ordered Ga0.5Al0.5N in P3m1
functional: r2SCAN meta-GGA
net magnetization: 0.0 Bohr magnetons per atom

InCdSbSe in R3m
functional: TASK
computed E_g^dir − E_g (TASK): 0.00 eV

Ti3PtN in Cmcm
functional: r2SCAN+rVV10
volumetric mass density: 8.63 g/cm3
E_compound − E_competing phases: 39 meV per atom
atomisation energy per atom: 6.48 eV atom⁻¹
density of states at the Fermi energy: 0.64 per eV per atom

α-MnAs in P63/mmc
functional: r2SCAN meta-GGA
signed spin polarisation of the current (majority +, minority −): 53 %
lowest plasma frequency ω_p along any direction: 4.95 eV
ω_p (maximum over directions): 5.52 eV
ρλ product: 13.3 10⁻¹⁶ Ω m²
minimum ρλ over the transport axes: 11.6 10⁻¹⁶ Ω m²
resistivity × electron MFP, worst axis: 14.3 10⁻¹⁶ Ω m²

GeAs2Te4 in R-3m
functional: r2SCAN+D4
E_form: 0.0 eV atom⁻¹

ScZr2N3 in I4/mmm
functional: phonons alone in r2SCAN, at 300 K
r2SCAN electron mean free path at 300 K, including any spin-orbit correction: 7.4 nm
resistivity due to phonon scattering at 300 K, calculated with the r2SCAN functional and any correction for spin-orbit interaction: 14.14 μΩ·cm

HgSb2 in P-3m1
functional: r2SCAN+rVV10
second-largest principal plasma energy ħω_p as a fraction of the largest: 0.89
flat-surface solar absorptance: 28 %
visible light transmittance of a film 10 nm thick: 12 %
−ε′/ε″ (532 nm): 0.95
spectral reflectance at 532 nm: 75 %
ΔR between polarizations at 532 nm: 3 points

CaAg2Te2 in P-3m1
functional: r2SCAN's bands fitted to HSE06's (with spin-orbit coupling)
HSE06+SOC band gap of the bands used: 1.52 eV

Ge
functional: r2SCAN meta-GGA
r2SCAN electron-phonon coupling constant λ at a doping of 0.05 holes per atom: 0.227
Allen–Dynes log-average phonon frequency (0.05 holes/atom, r2SCAN): 20.3 meV
T_c (anisotropic, r2SCAN, 0.05 holes/atom): 0.0 K
r2SCAN-calculated critical temperature for superconductivity at a hole doping level of 0.05 per atom: 0.0 K

Ba4CaCu2V4F28 in C2
functional: r2SCAN+U
frequency of the lowest Γ-point optical mode: 28 cm⁻¹

CeSr3S7 in Imm2
functional: r2SCAN+rVV10
volumetric mass density: 3.79 g/cm3
E_compound − E_competing phases: 3 meV per atom
atomisation energy per atom: 4.81 eV atom⁻¹

ordered Sr0.25Ca0.75VO3 in Pm
functional: r2SCAN+U+rVV10
net magnetization: 0.0 Bohr magnetons per atom

PrCuZn in Pnma
functional: r2SCAN meta-GGA
volumetric mass density: 7.38 g/cm3
E_compound − E_competing phases: 7 meV per atom
density of states at the Fermi energy: 0.59 per eV per atom

Cu2Ni5Nb in I4/mmm
functional: r2SCAN meta-GGA
volumetric mass density: 9.28 g/cm3
E_compound − E_competing phases: 28 meV per atom
atomisation energy per atom: 4.80 eV atom⁻¹
density of states at the Fermi energy: 0.43 per eV per atom

TiO5S in C2/c
functional: HSE06 hybrid DFT
computed E_gap: 4.3 eV

Cd3Te2S in Cc, temperature: 600, bands: hse06, carriers: electrons, doping: 19
functional: AMSET without the carriers' screening of phonons (r2SCAN's bands fitted to HSE06's, with spin-orbit coupling)
μ_n at 600 K from AMSET: 166 cm2/V·s
electron drift mobility along the second-best axis at T = 600 K from AMSET: 168 cm2/V·s
fraction of electron scattering due to polar phonons in the pure crystal at 600 K: 97 %
polar optical phonon scattering rate of electrons in the pure crystal at 600 K: 77.1 per ps
μ_e (n = 10¹⁹ cm⁻³, 600 K, AMSET): 124 cm2/V·s
electrical conductivity σ calculated with AMSET for 10¹⁹ cm⁻³ electron doping at 600 K: 198 S/cm

NdK2P5O15 in Cc
functional: r2SCAN meta-GGA
electronic part of the relative permittivity at the r²SCAN level: 2.50

Sr4Ta6O19 in I23
functional: r2SCAN+rVV10
volumetric mass density: 6.97 g/cm3
E_compound − E_competing phases: 89 meV per atom
atomisation energy per atom: 7.09 eV atom⁻¹

InSb3S6 in P2_1/m
functional: r2SCAN+rVV10
E_form: -0.4 eV atom⁻¹

AlScO3 perovskite
functional: r2SCAN meta-GGA
volume per atom: 9 Å^3/atom
measured: volume = 9.30 Å³/atom (293 K, diffraction)

lead-tin yellow type I (SnPb2O4) in P4_2/mbc
functional: HSE06 hybrid DFT
volume per atom: 18 Å^3/atom

In9Ni4Sm11 in Cmmm
functional: r2SCAN, with independent particles
extinction coefficient k of the film at 193 nm: 2.03
real part of the film's complex refractive index at 193 nm: 1.02
layer thickness d (OD = 3, λ = 193 nm): 55 nm

MgCd7O8 in P3m1
functional: r2SCAN with the gap of HSE06, with independent particles
largest principal value of the long-wavelength refractive index n_∞: 2.15
oscillator energy in the single-oscillator model of refractive index dispersion: 3.6 eV

WK2Se4 in Pnma
functional: strained cells' stresses (r2SCAN+rVV10)
P-wave modulus (AMSET input): 31 GPa

YLa3O6 in R-3
functional: r2SCAN meta-GGA
volumetric mass density: 5.71 g/cm3
E_compound − E_competing phases: 4 meV per atom
atomisation energy per atom: 7.02 eV atom⁻¹

Fe4AlGe in P3m1, double counting: fixed, bands: r2scan, kelvin: 600
functional: r2SCAN+DMFT at 600 K with a fixed double counting, paramagnetic, with an assumed rate for phonons
ρ_DMFT(600 K): 179 μΩ·cm
Seebeck coefficient S at T = 600 K from dynamical mean-field theory: 13.2 μV/K

LiTi4N5 in I4/m
functional: DFT (PBEsol)
volumetric mass density: 4.92 g/cm3
E_compound − E_competing phases: -2 meV per atom
density of states at the Fermi energy: 0.26 per eV per atom

Ga2Si2O7 in C2/c
functional: r2SCAN meta-GGA
net magnetization: 0.0 Bohr magnetons per atom

NaCl-type BiPr
functional: r2SCAN+rVV10
volumetric mass density: 8.38 g/cm3
E_compound − E_competing phases: -239 meV per atom
density of states at the Fermi energy: 0.12 per eV per atom

YIrSi in Pnma, (101) surface
functional: r2SCAN meta-GGA
surface energy per unit area: 1.3 J/m^2

Al2Ba3Ge3 in Cmcm
functional: r2SCAN meta-GGA
volumetric mass density: 4.89 g/cm3
E_compound − E_competing phases: 22 meV per atom
atomisation energy per atom: 3.70 eV atom⁻¹
density of states at the Fermi energy: 0.18 per eV per atom

(11-21) AlB2-type YB2 surface
functional: r2SCAN meta-GGA
work function Φ: 2.5 eV